First-principles data

Formula	Symmetry	Functional	Result	experimental value
Li2BaGeO4	I-42m	evGW0	theoretical E_gap 6.98 eV	-
RbSb2F7	P21/m	r²SCAN	total magnetic moment per atom 0.00 μ_B/atom	-
LiLa2SbO6	R-3	PBEsol, of the electrons alone, at long wavelengths	n 2.159; Δn 0.066	-
Mg3Rh3Pb	R-3m	phonons alone in r2SCAN, at 300 K	electron MFP at room temperature from r²SCAN 36.6 nm	-
M'-type YTaO4	-	r²SCAN	ΔEf -3.56 eV per atom	formation enthalpy -2067 kJ/mol (M' monoclinic, powder, 298 K, oxide melt solution calorimetry with literature oxide enthalpies)
LiNiH2	P4/mmm	r²SCAN	calculated density 3.95 g/cm^3; signed distance to the hull of all other phases (positive above) 59 meV atom⁻¹; cohesion energy 2.97 eV per atom; D(EF) 0.17 per eV per atom	-
RuSn2	I4/mcm	isotropic Eliashberg theory in PBEsol	superconducting transition temperature from isotropic Eliashberg theory 1.8 K	-
K4Na5Li3S6O24	P3	a learned potential, harmonic, on a structure that the potential relaxed and DFT didn't	MLIP-predicted lowest ω_opt(Γ) (< 0 if imaginary) 42 cm⁻¹; MLIP highest zone-center phonon frequency without the non-analytical correction 1243 cm⁻¹; MLIP-predicted frequency of the softest cell-doubling mode (negative for an unstable mode) 16 cm⁻¹; largest imaginary phonon frequency from a machine-learning potential (given as negative, 0 if none) 0 cm⁻¹; highest phonon wavenumber calculated with a machine-learning force field 1281 cm⁻¹; average phonon frequency from a machine-learning interatomic potential 438 cm⁻¹	-
Bi2InPSe3	P3m1	PBE with spin-orbit coupling	VBM spin splitting (PBE) 128 meV; conduction-band-edge spin splitting Δc (PBE) 289 meV; Rashba parameter at the conduction band minimum (PBE) 2.42 eV Å; PBE degree of single-axis spin alignment at the conduction band edge 50 %; overall share of the conduction edge's spins on one axis in PBE 50 %	-
CaNbO2N	Pmc21	evGW0 from r2SCAN	lowest direct quasiparticle bandgap at the evGW₀ level 3.33 eV	-
double perovskite La2MgSnO6	-	r²SCAN	shear modulus μ 78 GPa; Young's modulus (Y) 198 GPa	-
Hg2TaOF5	P-1	HSE	theoretical E_gap 4.15 eV	-